DFT results

compound & space group & case & functional & work function [eV] & measured \\
\hline
TiV$_2$Tc$_2$(112) slab & I4/mmm & - & r2SCAN & 4.08 & - \\
TiMo$_2$B$_2$(111) slab & P4/mbm & - & r2SCAN & 4.55 & - \\
Gd$_3$AlO(221) slab & Pm$\bar{3}$m & - & r2SCAN & 3.14 & - \\
MnRhBi$_3$(010) slab & Cmmm & - & r2SCAN+rVV10 & 4.04 & - \\
Ti$_5$N$_2$(310) slab & C2/c & - & r2SCAN & 3.66 & - \\
PtBe & P213 & (210) surface & r2SCAN & 4.79 & - \\
Ti$_{10}$O$_{19}$(10$\bar{1}$) slab & C2/m & - & r2SCAN & 3.98 & - \\
Ta & Im-3m & (100) surface & r2SCAN & 3.77 & work function 4.1 eV (single crystal, (100) face, value recommended in a review of measurements) \\
Co$_2$PdO$_4$(0001) slab & P$\bar{3}$m1 & - & r2SCAN & 7.78 & - \\
Ta$_3$VP$_4$(10$\bar{1}$4) slab & P6$_3$/mmc & - & r2SCAN & 4.22 & - \\
Mn3NiGe3 & Pnma & (110) surface & r2SCAN & 4.38 & - \\
MoSi2-type HfPd$_2$(110) slab & - & - & r2SCAN & 4.18 & - \\
Mg$_2$VB$_5$(0001) slab & R$\bar{3}$m & - & r2SCAN & 4.30 & - \\
Pt$_2$Sb(012) slab & Pnma & - & r2SCAN & 4.72 & - \\
NiIn4 & Cmce & (221) surface, no spin & r2SCAN+rVV10 & 4.16 & - \\
B31 nickel monosilicide(011) slab & - & non-spin-polarized & r2SCAN & 4.79 & NiSi (Pnma): work function 4.82 eV \\
TaIr$_7$(112) slab & P4/mmm & - & r2SCAN & 5.34 & - \\
Cs$_2$AuH$_2$(0001) slab & R$\bar{3}$m & - & r2SCAN+rVV10 & 2.13 & - \\
Ba$_5$Ge$_3$(112) slab & I4/mcm & - & r2SCAN & 1.89 & - \\
Mo3GaSi5 & Pnma & (001) surface & r2SCAN & 4.45 & - \\
Sb$_7$Te(0001) slab & R$\bar{3}$m & - & r2SCAN+rVV10 & 4.30 & - \\
Sr2Rh3 & R-3m & (01-12) surface & r2SCAN & 2.46 & - \\
BiSe$_2$ (bismuth diselenide) & P$\bar{3}$m1 & (02$\bar{2}$1) face & r2SCAN+rVV10 & 4.71 & - \\
SrAu$_4$Zn$_2$(211) slab & I4/mmm & - & r2SCAN & 3.76 & - \\
Pd$_3$Pb$_3$Bi$_4$(41$\bar{5}$0) slab & R$\bar{3}$ & - & r2SCAN+rVV10 & 4.24 & - \\
SrPtAl$_4$(001) slab & Pmma & - & r2SCAN & 2.90 & - \\
Zr3Ni2Si3 & P-62m & (30-32) surface, no spin & r2SCAN & 3.87 & - \\
Y$_2$Cu$_8$InSn(112) slab & P$\bar{4}$m2 & - & r2SCAN & 4.19 & - \\
Mn$_3$N(11$\bar{2}$2) slab & P6$_3$22 & - & r2SCAN & 3.67 & - \\
RbMnZnAs$_2$(101) slab & Pnma & - & r2SCAN & 3.59 & - \\
AlB2-type lutetium diboride(10$\bar{1}$1) slab & - & - & r2SCAN & 3.56 & - \\
YTaC2 & Pnma & (102) surface & r2SCAN & 3.37 & - \\